Calculated properties

Within PET-OMat-S (machine-learned potential), Ni$_2$LaMgGe$_2$ in #164 is found to have a cell volume per atom of 17.9 Å3/atom. Within r2SCAN, Hg2SnGeP4 in I-4 is found to have a cell volume per atom of 23.9 Å3/atom. Experimentally, GaNi2Ta (Fm-3m) has a volume of 13.05 Å³/atom (diffraction). Within PET-OMAD-S (machine-learned potential), L21 GaNi$_2$Ta is found to have a cell volume per atom of 12.9 Å3/atom. AlMgBa in #139 ([110] axis strained uniaxially by +2%) was studied in AM05, where its cell volume per atom equals 31.4 Å3/atom. As measured, unstrained HgCN2 (P21/c) has a volume of 15.25 Å³/atom (diffraction). HgCN$_2$ (mercury(II) cyanamide) in #14 (under biaxial strain of +3% in the (010) plane) was studied in r2SCAN+rVV10, where its cell volume per atom equals 15.6 Å3/atom. Within GAM, MoZr$_2$HfN$_4$ in #47 is found to have a cell volume per atom of 11.7 Å3/atom. NbWCuAl3 in R3m was studied in HSE06, where its cell volume per atom equals 14.4 Å3/atom. Within PBEsol, FeInF$_6$ in #2 is found to have a cell volume per atom of 14.2 Å3/atom.